Calculated properties

| Formula | Space group | Case | Functional | Remark | Result | experiment |
|---|---|---|---|---|---|---|
| ordered W0.5Mo0.5SSe | P-6m2, hexagonal | +3% biaxial strain parallel to (0001), zero out-of-plane strain | GFN1-xTB (tight binding) | doubtful: it relaxed to a cell whose proportions differ from the given one's by over 8% | calculated smallest direct gap 0.278 eV | W0.5Mo0.5SSe (alloy, P63/mmc): optical gap 1.74 eV (nanostructure, UV-Vis absorbance) |
| IrSn2 | Fm-3m, cubic | - | r2SCAN | - | density of states within about 0.2 eV of the Fermi level 0.414 states/eV per atom; mean Fermi velocity 7.856 10⁵ m/s; shear modulus (Hill average) 36.75 GPa; Young's modulus (Hill average) 100.8 GPa; elastic constant C11 186.1 GPa; elastic constant C12 103.7 GPa | - |
| ordered GaP0.8As0.2 | Imm2, orthorhombic | - | PET-OMat-S+D3(BJ) (machine-learned potential) | without LO-TO splitting | top optical phonon 384 cm-1 | - |
| CsAuBr2Cl | Cm, monoclinic | at p = 0.5 GPa | PBE | - | volume 34.5 Å³/atom | - |
| SbGaSe2Te | - | 2D sheet, both in-plane lattice constants changed by -0.5% | PBEsol | doubtful: the gap is so narrow that the bands may be crossed or inverted | calculated band gap 0.03 eV | - |
| antifluorite sodium selenide | Fm-3m, cubic | -1% (110) biaxial strain | PBEsol | - | static permittivity 7.0 | - |
| Zr3Si3N8 | Pm, monoclinic | - | PET-MAD-S 1.6 (machine-learned potential) | without LO-TO splitting | top optical phonon 1024 cm-1 | - |
| ordered Cd0.25Zn0.75S | P3m1, trigonal | - | r2SCAN | - | lowest optical phonon at the zone centre (negative if imaginary) 42.06 cm⁻¹ | - |
| SrCr2O4 | Pmn21, orthorhombic | - | PBE+U | - | energy of formation -2.67 eV/atom | - |
| AlIn3NSb3 | R3m | -1.2% biaxial strain in the (0001) plane | PBE | - | calculated band gap 0.00 eV | - |
| Co2Cu3 | R-3m, rhombohedral | - | SevenNet-l3i5 (machine-learned potential) | without LO-TO splitting | top optical phonon 328 cm-1 | - |
| Ag2I3 | R-3c, rhombohedral | - | r2SCAN | - | density of states within about 0.2 eV of the Fermi level 1.126 states/eV per atom | - |
| VNbN2 | P3m1, trigonal | at p = 6 GPa | WC | - | density of states within about 0.2 eV of the Fermi level 0.527 states/eV per atom; mean Fermi velocity 2.707 10⁵ m/s | - |
| ZrTa4C5 | R-3m | -3% biaxial strain in the (0001) plane | PET-OMAD-S (machine-learned potential) | - | volume 10.9 Å³/atom | - |
| La2NP | R-3m, rhombohedral | -3% (0001) biaxial strain | vdW-DF2 | doubtful | density of states within about 0.2 eV of the Fermi level 0.111 states/eV per atom | - |
| cobalt disilicide (CoSi2) | P-3m1, trigonal | at p = 4 GPa | PBEsol | - | volume 11.7 Å³/atom | CoSi2 (Fm-3m) at ambient pressure: volume 12.87 Å³/atom (diffraction) |
| HfTi2IrSi4 | Pm, monoclinic | - | MACE-MPA-0 (machine-learned potential) | - | volume 15.0 Å³/atom | - |
| zirconium silicate (ZrSiO4) | P4/nbm, tetragonal | - | PBEsol | doubtful | mean electron mass 1.93 m_e | - |
| Mg2CdZn5O8 | Cm | +1% biaxial strain in the (001) plane, other dimensions held | PBEsol | - | hole mass (harmonic mean over directions) 0.650 m_e; energy relative to the unstrained cell 1.942 meV/atom; mean in-plane stress, positive in tension 2.734 GPa | - |
| RuCoNi2Si8 | Cmmm, orthorhombic | at p = 12 GPa | GFN1-xTB (tight binding) | - | volume 13.7 Å³/atom | - |
| ordered Hf1.5Ti0.5N | Amm2, orthorhombic | [001] axis strained uniaxially by -1.2% | PET-OMat-S (machine-learned potential) | - | volume 14.6 Å³/atom | - |
| ordered Ge0.75Sn0.25 | P21/m, monoclinic | - | optB88-vdW | - | density of states within about 0.2 eV of the Fermi level 0.133 states/eV per atom | - |
| ordered InSe0.5S0.5 | - | 2D sheet, both in-plane lattice constants changed by +1.2% | HSE06@PBE | doubtful | electron affinity 4.51 eV | - |
| Ba3LuV2O9 | P63/mmc | - | PBE+U | - | lattice constant a 5.866 Å; lattice constant c 14.22 Å | - |
| corundum-type indium(III) oxide | R-3c, rhombohedral | -1.6% (0001) biaxial strain | PBEsol | without LO-TO splitting | top optical phonon 607 cm-1 | unstrained In2O3 (R-3c): highest zone-centre phonon 590.3 cm⁻¹ (powder, room-temperature Raman scattering) |
| Zn4S2SeTe | P1 | - | r2SCAN | - | calculated band gap 1.40 eV | - |
| ordered Ge2.5Si0.5N4 | R-3m, rhombohedral | - | PET-OMat-S (machine-learned potential) | - | elastic constant C44 152.4 GPa; Poisson's ratio (Hill average) 0.175; Vickers hardness (empirical estimate) 26.84 GPa; longitudinal speed of sound in a polycrystal 8.655 km/s; transverse speed of sound in a polycrystal 5.432 km/s; elastic Debye temperature 829.1 K | - |
| ZrMoSe3Te | P3m1 | - | optB88-vdW | - | energy of formation -0.75 eV/atom | - |
| nickel monoaluminide (NiAl) | P213, cubic | - | PBE | - | calculated band gap 0.00 eV | NiAl (CsCl structure, Pm-3m): band gap 0 eV (metallic, no gap) |
| ordered WSe0.5Te1.5 | P3m1, trigonal | [1-100] axis strained uniaxially by -1.5% | PBE | - | calculated smallest direct gap 0.948 eV | - |
| sodium hexafluorophosphate (NaPF6) | R-3, rhombohedral | - | PBEsol | - | energy of formation -2.78 eV/atom | - |
| Cd5ZnO6 | P2/m, monoclinic | - | PET-OMat-S (machine-learned potential) | - | volume 13.1 Å³/atom | - |